| Formula | Symmetry | experimental value | Functional | Volume [Å³ per atom] |
|---|---|---|---|---|
| W2Mo | I4/mmm | - | EAM (force field) | 15.9 |
| copper chromium disulfide (CuCrS2) | No. 160 | volume = 16.20 Å³/atom (4 K, diffraction) | PBEsol | 15.7 |
| InGa2As3 | No. 119 | - | AM05 | 24.6 |
| In4PAs2Sb | No. 25 | - | MACE-MPA-0 (machine-learned potential) | 30.3 |
| CaZnBr4 | No. 12 | - | PET-OMAD-S+D3(BJ) (machine-learned potential) | 26.3 |
| rubidium cadmium bromide (RbCdBr3) | No. 221 | - | PBEsol | 32.5 |
| C54 TiGe2 | Fddd | volume = 15.97 Å³/atom (diffraction) | PBE | 16.4 |
| Mg3CdN2I2 | Cmm2 | - | PET-OMat-S (machine-learned potential) | 23.0 |
| HfSnS4 | No. 10 | - | PET-OMat-S+D3(BJ) (machine-learned potential) | 22.2 |
| InGaSe2 | No. 160 | - | SevenNet-0+D3(BJ) (machine-learned potential) | 27.3 |
| InAl3P3As | Cm | - | LDA | 21.7 |
| SiGeO4 | No. 186 | - | MACE-MPA-0+D3(BJ) (machine-learned potential) | 19.1 |
| TiVW2N2 | No. 44 | - | PET-OMAD-S (machine-learned potential) | 11.4 |
| alpha-calcium | - | volume = 43.34 Å³/atom (diffraction) | PBE | 42.2 |
| MgZnO2 | No. 156 | - | SevenNet-l3i5+D3(BJ) (machine-learned potential) | 12.0 |
| AsP3Nb4O16 | No. 1 | - | PBEsol | 13.0 |